formula; symmetry; case; theory; remark; formation energy [eV per atom]; expt.
TaMoN; P4/nmm; -; DFT (PBEsol); -; -0.91; -
spinel ZnGa2O4; Fd-3m; -; DFT-LDA; -; -2.12; -
ZnSnN2; P-6m2; -; DFT-LDA; -; 0.32; -
BaNiSTe; Pmm2; -; DFT (PBEsol); -; -1.02; -
Al2AsSb; P3m1; -; PBEsol+D3; -; -0.24; -
VSnS4; P-3m1; -; PBE+D3(BJ); -; -0.65; -
Pt2NCl; P42; -; r2SCAN+rVV10; doubtful: it includes the strain energy of another functional's geometry; 0.36; -
Li2MgPb; P63/mmc; -; DFT (PBE); -; -0.23; -
B2 RuGa; -; -; r2SCAN meta-GGA; -; -0.33; formation enthalpy = -70.8 kJ/mol (give or take 0.024, by direct synthesis calorimetry)
InGaAl2P4; P-4m2; -; DFT (PBE); -; -0.47; -
LiAg2; P6/mmm; -; DFT (PBEsol); -; -0.06; -
NiSi2; Fm-3m; -; DFT-LDA; -; -0.39; formation enthalpy = -20.7 kcal/mol (CaF2 type)
TaWMo2P4; Pmm2; -; PET-OMat-S (machine-learned potential); -; -0.66; -
SrMg2Al2; Cm; -; DFT (PBEsol); doubtful: it includes the strain energy of another functional's geometry; -0.09; -
GaAl5P6; Cm; -; PBE+D3(BJ); doubtful: it includes the strain energy of another functional's geometry; -0.57; -
VWMo2Si8; I-4m2; -; PET-OMAD-S (machine-learned potential); -; -0.55; -
HfNb3N4; R-3m; -; DFT (PBEsol); -; -1.41; -
In2GaScAs4; P3m1; -; MACE-MPA-0+D3(BJ) (machine-learned potential); -; -0.33; -
TiNbCN; P4/mmm; -; LAK; -; -1.10; -
MgZr2O5; Cmcm; -; SevenNet-0+D3(BJ) (machine-learned potential); -; -3.22; -
YScIn2N4; Pmmm; -; PET-MAD-S 1.6 (machine-learned potential); -; -1.00; -
MnPS3; C2/m; -; rev-vdW-DF2; -; -0.48; -
RuNiSi2; P4/mmm; -; DFT (PBE); -; -0.44; -
Sc5Sn3; P63/mcm; -; optB88-vdW; doubtful: it includes the strain energy of another functional's geometry; -0.70; -
Cd2SSe; P-4m2; -; PET-OMat-S (machine-learned potential); -; -0.63; -
MgCdZn2S4; P3m1; P3m1 configuration, 10% heteroatomic pairs; WC; doubtful: it includes the strain energy of another functional's geometry; -0.88; -
AgSrLaTeO6; F-43m; -; SevenNet-0 (machine-learned potential); -; -1.82; -
Hf4TiO10; C2/m; -; MACE-MPA-0 (machine-learned potential); -; -3.50; -
TaNbMo2C2; P3m1; -; PET-OMat-S (machine-learned potential); -; -0.37; -
MgZnO2; Cm; Cm configuration, 44% heteroatomic pairs; TPSS; doubtful: it includes the strain energy of another functional's geometry; -2.07; -
SnSSe; P3m1; -; PBE+D3(BJ); -; -0.45; -
SnGeSb2Te5; R3m; -; DFT-LDA; -; -0.12; -